DFT results

Within GFN1-xTB (tight binding), hexagonal-diamond germanium (-2.25% [11-20] uniaxial strain, lateral dimensions fixed) is found to have a lowest optical-branch frequency at the BZ center (negative for an imaginary mode) of 46.24 cm-1.

TiWAl (space group P-6m2, no. 187) (pressurized to 5 GPa) was studied in PBEsol, where its cell length a equals 4.453 angstrom, its lattice parameter c equals 2.640 angstrom, its density equals 9.475 g/cc, its mean NN distance equals 2.594 angstrom, its distance from titanium to the closest atom in its first coordination shell equals 2.571 angstrom and its longest Ti bond length in the first coordination shell equals 2.890 angstrom.

Within PBE, Sr2ZrRuO6 (space group I4/m, no. 87) (-0.8% (100) biaxial strain) is found to have a lattice parameter c of 8.098 angstrom, a density of 5.858 g/cc, a mean NN distance of 2.126 angstrom, a distance from zirconium to the closest atom in its first coordination shell of 2.065 angstrom, a longest Zr bond length in the first coordination shell of 2.086 angstrom and a strain component in the direction normal to (100) of 0.700 %.

Within SCAN, lithium monoboride (space group P63/mmc, no. 194) is found to have a N(E) within ~0.2 eV of EF of 0.132 states/eV per atom.

Pt2Mo2SeTe7 (space group Pm, no. 6) was studied in r2SCAN+SOC, where its calculated band gap equals 0.00 eV.

Within r2SCAN+rVV10, TlCu7O4 (space group P2/m) is found to have a volume per atom of 14.2 Å^3/atom.

Nb3MoS8 (space group Pmm2) (+1% uniaxial strain along [001]) was studied in GFN1-xTB (tight binding) (remark: doubtful: it relaxed to a cell whose proportions differ from the given one's by over 8%), where its N(E) within ~0.4 eV of EF equals 0.715 states/eV per atom, its strain energy equals 0.537 meV atom⁻¹ and its longitudinal stress in uniaxial tension (+) or compression (−) equals 0.953 GPa.

Within PBE, Pb2SeS (space group P4/mmm, no. 123) (uniaxially strained by +2.4% along [001]) is found to have a cell length a of 4.316 angstrom, a lattice parameter c of 6.260 angstrom, a density of 7.483 g/cc, a mean NN distance of 3.052 angstrom, a distance from sulfur to the closest atom in its first coordination shell of 3.052 angstrom and a longest S bond length in the first coordination shell of 3.130 angstrom.

BaPbZr2O6 (space group P4/mmm, no. 123) was studied in PBEsol, where its calculated band gap equals 3.28 eV.

Within r2SCAN, InPb4Te5 (space group I4/mmm, no. 139) (-3% [100] uniaxial strain, lateral dimensions fixed) is found to have a mean NN distance of 3.190 angstrom, a distance from lead to the closest atom in its first coordination shell of 3.190 angstrom and a longest Pb bond length in the first coordination shell of 3.283 angstrom.

CoPd2Fe (space group Cm, no. 8) was studied in MACE-MPA-0 (machine-learned potential), where its ΔHf equals 0.00 eV/atom.

Within rigid-ion Morse (force field), SrZnSi2O6 (space group C2/c) (remark: without LO-TO splitting) is found to have a highest phonon wavenumber at q = 0 (without LO–TO splitting) of 959 cm-1.

Within PBE, Cd3ZnHgSeTe4 (space group C222, no. 21) (remark: doubtful: the gap is so narrow that the bands may be inverted) is found to have a harmonic mean of the directional hole effective masses of 0.072 m₀.

Within vdW-DF-C09, TaVO5 (space group Pm, no. 6) (in the TaNbO5 lattice) is found to have a calculated band gap of 0.50 eV.

Experiment gives RuO2 (P42/mnm) at ambient pressure a volume of 10.46 Å³/atom (diffraction). Within LDA, rutile-type ruthenium dioxide (pressurized to 3 GPa) is found to have a volume per atom of 10.0 Å^3/atom.

Within PBE, InGa2Sb3 (space group P63mc) is found to have a volume per atom of 32.2 Å^3/atom.